Simulation summary

Pb2Sn3Si3 in P3m1, no. 156 ((10-10)-plane biaxial strain: +1%) was studied in PBEsol (remark: doubtful: the k-mesh, or the interpolation on it, may be too coarse), where its mean atomic volume equals 30.5 Å^3/atom.
ZnTe in P63mc (at 1 GPa) was studied in CHGNet 0.3.0+D3(BJ) (machine-learned potential) (remark: without LO-TO splitting), where its highest phonon wavenumber at q = 0 (without LO–TO splitting) equals 178 cm^-1. When ZnTe (zinc blende, F-43m) at ambient pressure is measured, the highest zone-centre phonon is 177 cm⁻¹ (single crystal, 300 K, off-resonance Raman).
Within SOGGA, RuMnTaTi in Cmm2, no. 35 is found to have a mean atomic volume of 14.0 Å^3/atom.
Within LDA (VWN), Sn2CuIn in P4/mmm is found to have a mean density of states in a window of roughly ±0.2 eV centred on E_F of 0.429 states/eV per atom.
Cu3Cd3S2Se4 in P-3m1, no. 164 was studied in PET-OMat-S (machine-learned potential), where its mean atomic volume equals 19.3 Å^3/atom.
Within LDA, CaLa2Te3 in P-3m1 (+1.8% shear strain between [0001] and [1-100]) is found to have a mean density of states in a window of roughly ±0.2 eV centred on E_F of 0.485 states/eV per atom, a strain energy per atom of 1.568 meV atom⁻¹ and a shearing stress of 0.890 GPa.
Within MACE-MPA-0 (machine-learned potential), ScYTe in P4/nmm, no. 129 is found to have a lowest ω_opt(Γ) (< 0 if imaginary) of 71.61 cm^-1.
Cu4Ca2SeS3 in Cm, no. 8 was studied in r2SCAN, where its theoretical VBM–CBM gap equals 1.46 eV.
F in R-3m, no. 166 was studied in rVV10, where its lowest ω_opt(Γ) (< 0 if imaginary) equals 67.01 cm^-1.
Within HSE06, Li3PS4 in I-42m, no. 121 is found to have a theoretical VBM–CBM gap of 4.03 eV.
Within r2SCAN, CuAuSr2 in Fm-3m, no. 225 is found to have a density of 6.691 g/cm^3, an average nearest-neighbor distance of 3.275 Å, a lattice parameter a of 7.563 Å and a mean bond length between the Sr site and its 8 nearest neighbours of 3.275 Å.
Ga2Cu2SeS3 in C2, no. 5 was studied in HSEsol, where its average electron effective mass equals 0.17 m0.
Within PBEsol, TiVMo2O6 in R3 (+3.6% biaxial strain in the (0001) plane, other dimensions held) (remark: doubtful: it relaxed to a cell whose proportions differ from the given one's by over 8%) is found to have a magnetization M of 0.10 μB/atom.
ZrSi2 in Cmcm (at 6 GPa) was studied in r2SCAN, where its lowest ω_opt(Γ) (< 0 if imaginary) equals 168.8 cm^-1.
Within r2SCAN+D3(BJ)-ATM, PdF4 in Fdd2, no. 43 ((001)-plane biaxial strain: +2.4%) (remark: doubtful) is found to have an ε_s of 5.1.
BeMg4SSe4 in R3m was studied in r2SCAN (remark: without LO-TO splitting), where its highest phonon wavenumber at q = 0 (without LO–TO splitting) equals 529 cm^-1.
Within PBEsol, NbTa2Si2C5 in P3m1, no. 156 is found to have a lowest ω_opt(Γ) (< 0 if imaginary) of 38.71 cm^-1.
MoZrN2 in P-6m2, no. 187 was studied in r2SCAN (remark: doubtful: it includes the strain energy of another functional's geometry), where its ΔH_f equals -1.00 eV per atom.
Cu2KSbSe4 in I-42m, no. 121 was studied in PET-OMat-S (machine-learned potential), where its elastic modulus C11 equals 55.71 GPa, its elastic modulus C12 equals 45.72 GPa, its elastic modulus C13 equals 32.83 GPa, its elastic modulus C33 equals 30.89 GPa and its elastic modulus C44 equals -0.45 GPa.
Within PET-OMAD-S (machine-learned potential), In2CdS4 in I4/m, no. 87 (remark: without LO-TO splitting) is found to have a highest phonon wavenumber at q = 0 (without LO–TO splitting) of 340 cm^-1. Experimentally, In2CdS4 (spinel, Fd-3m) has a highest zone-centre phonon of 374 cm⁻¹ (76 K, A1g, Raman).
GaPS2TeSe in P1, no. 1 was studied in r2SCAN, where its ε_s equals 9.2.
C38-type AlMnGe was studied in SevenNet-l3i5 (machine-learned potential), where its mean atomic volume equals 14.9 Å^3/atom. In the lab, it shows a volume of 15.15 Å³/atom (diffraction).
Within PBEsol, Mn2YSiP in I4mm, no. 107 is found to have a ΔH_f of -0.88 eV per atom.
Within optPBE-vdW, Cu3Au-type SnPt3 is found to have a ΔH_f of -0.35 eV per atom. When it is measured, the formation enthalpy is -200 kJ/mol (give or take 0.022, at 298 K, by direct calorimetry).
Within PBEsol, Al3As2Sb in P3m1, no. 156 (remark: doubtful) is found to have an ε_s of 12.5.
W3Ti3Ge2Si in P-62m, no. 189 was studied in TPSS, where its ΔH_f equals -0.43 eV per atom.
BiBr3 in C2/m, no. 12 was studied in vdW-DF2, where its mean atomic volume equals 39.0 Å^3/atom. As measured, BiBr3 (C2/m) has a volume of 36.37 Å³/atom (diffraction).
Ga2Pb6Ca3Sr in R3m, no. 160 was studied in r2SCAN, where its lowest ω_opt(Γ) (< 0 if imaginary) equals -31.20 cm^-1.
As5AlN3P3 in P3m1, no. 156 was studied in HSE06 (remark: without LO-TO splitting), where its highest phonon wavenumber at q = 0 (without LO–TO splitting) equals 716 cm^-1.
Within r2SCAN, tetragonal MoB ((100) plane strained biaxially by +1.6%, remaining dimensions unchanged) (remark: without LO-TO splitting) is found to have a highest phonon wavenumber at q = 0 (without LO–TO splitting) of 653 cm^-1.
In4TeSe2S in Cm, no. 8 was studied in rVV10, where its ΔH_f equals -0.45 eV per atom.
AuLa2LiO2Te2 in P-4m2, no. 115 ((001)-plane biaxial strain: -0.75%) was studied in r2SCAN, where its lattice parameter a equals 4.208 Å, its c equals 9.774 Å, its density equals 7.377 g/cm^3, its average nearest-neighbor distance equals 2.604 Å, its minimum first-shell distance around Te equals 2.799 Å and its d_max from Te to its first coordination shell equals 2.799 Å.